rev-vdW-DF2 run on MoSi2-type Au2Al (space group I4/mmm) finished: V/N = 17 Å³ per atom
PBE run on ScIn₂AlO₆ (space group P-6m2) finished: V/N = 12 Å³ per atom
PBE run on Rb2MoCl6 (space group Fm-3m) finished: V/N = 30 Å³ per atom
PBE+D3(BJ) run on Cr4SeTe3 (space group P4mm) finished: V/N = 20 Å³ per atom
LDA run on rock-salt SnSe (space group Fm-3m) finished: V/N = 25 Å³ per atom; vs measured: volume 27.27 Å³/atom (diffraction)
LDA run on Na₆SbBi (space group P-6m2), uniaxial strain ∥ [1-100]: +0.5% finished: V/N = 28 Å³ per atom
LDA+U run on ordered Mg₀.₅Zn₀.₅O (space group R-3m) finished: V/N = 9 Å³ per atom
PBE+D3(BJ) run on TiSSe (space group R3m) finished: V/N = 20 Å³ per atom
PBE run on MnCoPtNi₅ (space group Pmmm), ε_biax = -0.5% in the (001) plane finished: V/N = 12 Å³ per atom
LDA run on Sr₂HfNbO₆ (space group P4/mmm), uniaxial strain ∥ [110]: +2.25% finished: V/N = 13 Å³ per atom
PBE+D3 run on LuNaSSe (space group I4₁md) finished: V/N = 22 Å³ per atom
PBE+D3(BJ) run on ordered MoS₀.₅Se₁.₅ (space group P-3m1), ε_biax = +0.75% in the (0001) plane finished: V/N = 19 Å³ per atom